LDA (VWN) gives Mo (Im-3m) (-1% uniaxial strain along [110]) a calculated band gap of 0.00 eV. When unstrained Mo (Im-3m) is measured, the band gap is 0 eV (a metal, no gap).
HSE06 predicts that ordered Ba$_{2}$SiSe$_{3.5}$S$_{0.5}$ (Pm, #6) has a calculated band gap of 3.34 eV.
HSE06 predicts that Ga$_{2}$InZn (P4/mmm, #123) (remark: doubtful: it relaxed to a cell whose proportions differ from the given one's by over 8%) has a calculated band gap of 0.00 eV.
AM05 gives C$_{6}$PbSi$_{3}$ (Cm, #8) (at 10 GPa) a calculated band gap of 0.00 eV.
N12-SX gives CdK$_{2}$STe$_{2}$Zn (Cm, #8) a calculated band gap of 2.42 eV.
HSE06 predicts that Al$_{4}$Ga$_{3}$Zn (Imm2, #44) has a calculated band gap of 0.00 eV.
HSE06 predicts that Mg$_{3}$Pd$_{4}$Y (P4/mmm, #123) has a calculated band gap of 0.00 eV.
LDA predicts that Au$_{2}$GaSr (R-3m, #166) has a calculated band gap of 0.00 eV.
B1WC gives ordered In$_{0.25}$Ga$_{0.75}$P$_{0.75}$As$_{0.25}$ (Amm2, #38) (-1% uniaxial strain along [001]) a calculated band gap of 1.80 eV.
r²SCAN+rVV10 predicts that TaAsO5 (P4/nmm) (-2.4% uniaxial strain along [110]) has a calculated band gap of 4.32 eV.
HSE06 gives Al$_{2}$W (Cmcm, #63) (at 6 GPa) a calculated band gap of 0.00 eV.
HSE06 predicts that ordered Cd$_{0.2}$Zn$_{0.8}$S (R3m, #160) (+1.8% shear strain between [0001] and [11-20]) has a calculated band gap of 2.70 eV. Measurements on Cd0.2Zn0.8S (alloy, F-43m) find a band gap of 3.25 eV (film, 190 nm, optical absorption).
AM05 gives α-BeO$_{4}$S (at 3 GPa) a calculated band gap of 7.31 eV.
HSE03 predicts that ordered In$_{0.2}$Al$_{0.8}$Sb (I-4m2, #119) (-2.4% biaxial strain in the (001) plane) has a calculated band gap of 1.33 eV.
HSE06 predicts that BeS$_{2}$Zn (R3m, #160) (+1.6% biaxial strain in the (0001) plane) has a calculated band gap of 4.05 eV.
HSE12 predicts that Be2Zn2TeSe3 (Pm) (-1% biaxial strain in the (100) plane) has a calculated band gap of 2.63 eV.